- U$_{2}$Pt$_{2}$In (space group P4/mbm, tetragonal): DFT (LDA) (remark: not the ground state) net magnetic moment μ 0.63 μ_B/atom
- SnCdTeSe (space group P4/mmm, tetragonal), at 3 GPa: DFT-PBEsol atomic volume 25.5 Å³/atom
- La4Pt2Pd2As3P (space group C2), +1% biaxial strain in the (001) plane: DFT (r2SCAN) average of the two in-plane principal stresses (tension taken as positive) 2.277 GPa
- Hf$_{6}$NO (space group P-3, trigonal), +1% biaxial strain in the (0001) plane: DFT (r2SCAN) lattice parameter a 5.619 Å, c-axis lattice parameter 15.33 Å, volumetric mass density 13.09 g/cc, nearest-neighbor distance averaged over all atoms 2.239 Å, minimum distance from N to its nearest neighbors 2.225 Å, longest center-to-vertex distance in the N coordination polyhedron 2.245 Å
- Zr3Rh2Pt (space group P4/mmm): PET-OMAD-S (machine-learned potential) atomic volume 17.5 Å³/atom
- In$_{2}$O$_{3}$ (space group C2/m, monoclinic): DFT (r2SCAN) lattice parameter a 13.70 Å, unit cell dimension b 3.310 Å, c-axis lattice parameter 8.317 Å, volumetric mass density 7.486 g/cc, nearest-neighbor distance averaged over all atoms 2.139 Å, lattice parameter β (conventional cell) 101.5 deg [observed: In2O3 (D5_3, Ia-3): density = 7.179 g/cm³]
- Cd$_{3}$Zn$_{2}$STe$_{4}$ (space group Cm, monoclinic): DFT (LDA) calculated energy gap 0.52 eV
- Ni$_{7}$AuIn$_{4}$ (space group P-6m2, hexagonal): PET-OMat-S (machine-learned potential) E$_{f}$ 0.02 eV/atom
- ordered Mg$_{0.2}$Zn$_{0.8}$O (space group Immm, orthorhombic), +2% biaxial strain in the (001) plane: DFT-PBEsol average electron effective mass 0.20 m0
- In$_{3}$PAs$_{2}$ (space group P-3m1, trigonal): GFN1-xTB (tight binding) bulk elastic modulus 94 GPa
- IrF$_{3}$ (space group R-3c, rhombohedral): WC calculated energy gap 1.11 eV
- C6H11NO2 (space group Pna21), at 2 GPa: rVV10 harmonic mean of the directional hole effective masses 2.003 m0
- Sr$_{6}$TaO$_{8}$ (space group Fm-3m, cubic): MS-PBEl near-Fermi-level density of states (DOS, window half-width ≈ 0.4 eV) 0.255 states/eV per atom
- ordered PtSe$_{1.75}$Te$_{0.25}$ (space group P3m1, trigonal): N12 (remark: doubtful: it includes the strain energy of another functional's geometry) E$_{f}$ -0.33 eV/atom
- HfAuCuIn (space group F-43m, cubic): hybrid DFT (HSE06) (remark: doubtful) mean Fermi speed 8.602 10⁵ m/s
- C6Br3F3 (space group C2/c): rev-vdW-DF2 atomic volume 17.1 Å³/atom
- Cu2CrSe4 (space group I-42m), +1% uniaxial strain along [001]: r2SCAN+rVV10 strain energy 0.167 meV atom⁻¹, uniaxial normal stress (compression negative) 0.311 GPa
- IrCu3Al4 (space group P4/mmm): DFT (r2SCAN) atomic volume 13.0 Å³/atom
- W$_{2}$Co$_{3}$Ni$_{3}$ (space group R32, rhombohedral), +2.25% biaxial strain in the (0001) plane: MACE-MPA-0 (machine-learned potential) strain energy 14.12 meV atom⁻¹, average of the two in-plane principal stresses (tension taken as positive) 8.383 GPa
- YTa7O19 (space group P-6c2): DFT-PBEsol lowest ω$_{opt}$(Γ) (< 0 if imaginary) 41.05 cm-1, mean clamped-ion dielectric constant 5.549, isotropically averaged refractive index n(λ → ∞) 2.356, Δn (n$_{e}$ − n$_{o}$) 0.082
- ordered Al$_{0.5}$In$_{0.5}$ (space group Amm2, orthorhombic): DFT-PBEsol volumetric mass density 5.517 g/cc, nearest-neighbor distance averaged over all atoms 3.110 Å
- AlMnLa2Se6 (space group Fm-3m, no. 225): revTPSS near-Fermi-level density of states (DOS, window half-width ≈ 0.2 eV) 0.190 states/eV per atom, spin polarization near E$_{F}$ 88.48 %, highest spin magnetic moment among all atomic sites 3.588 Bohr magnetons
- Mg3BN3 (space group P4/mmm), +1% uniaxial strain along [001]: vdW-DF2 atomic volume 11.5 Å³/atom [observed: unstrained Mg3BN3 (P63/mmc): volume = 12.46 Å³/atom (diffraction)]
- TiRuSi (space group Pnma, orthorhombic), -1.5% biaxial strain in the (001) plane: DFT (r2SCAN) atomic volume 14.3 Å³/atom [observed: unstrained TiRuSi (Ima2): volume = 14.16 Å³/atom (diffraction)]